DFT results

Task: estimate the r²SCAN result for B2 InTe.
Answer: computed E_gap 0.00 eV
In experiments on InTe (I4/mcm), the band gap is 0.22 eV (polycrystal, optical absorption).

Task: estimate the r²SCAN result for tetragonal ThNiBeSi₂ (space group I4̄m2).
Answer: computed E_gap 0.00 eV

Task: estimate the HSE06 result for monoclinic Li₂MgSiO₄ (space group P2/c).
Answer: computed E_gap 7.89 eV

Task: estimate the PBE result for tetragonal PrNiGe (space group I4₁md) (remark: 4f levels left out).
Answer: computed E_gap 0.00 eV

Task: estimate the HSE06 result for orthorhombic Li₃SbS₄ (space group Pmn2₁).
Answer: computed E_gap 3.36 eV

Q: What does r2SCANh give for Lu3Hf4Nb3O20 (space group P-1)?
A: The computed E_gap is 4.32 eV.

Q: What does PBE give for orthorhombic CeTa₄B₄ (space group Pmmn)?
A: The computed E_gap is 0.00 eV.

Q: What does HSE06 give for rhombohedral Cs₄ZnAs₂ (space group R3̄m)?
A: The computed E_gap is 1.31 eV.

Task: estimate the HSE06 result for CsLiCd2S3 (space group Pmm2).
Answer: computed E_gap 2.21 eV

Q: What does r2SCANh give for orthorhombic ZnSiAsP (space group I2₁2₁2₁)?
A: The computed E_gap is 1.89 eV.

Task: estimate the HSE06 result for Li2Al2SeSCl4 (space group P1).
Answer: computed E_gap 5.18 eV

Q: What does HSE06 give for hexagonal KTaS₂ (space group P6₃/mmc)?
A: The computed E_gap is 1.19 eV.

Task: estimate the HSE06 result for monoclinic CsInSb₂ (space group C2/m).
Answer: computed E_gap 0.39 eV

Task: estimate the GW (G0W0@HSE06) result for orthorhombic Ta₄O₇Cl₅ (space group Pmmm) (start: HSE06).
Answer: computed E_gap 2.88 eV

Q: What does r²SCAN give for triclinic WMo₃O₈ (space group P1)?
A: The computed E_gap is 0.00 eV.

Task: estimate the HSE06 result for monoclinic BaAs₂ (space group Pc).
Answer: computed E_gap 0.82 eV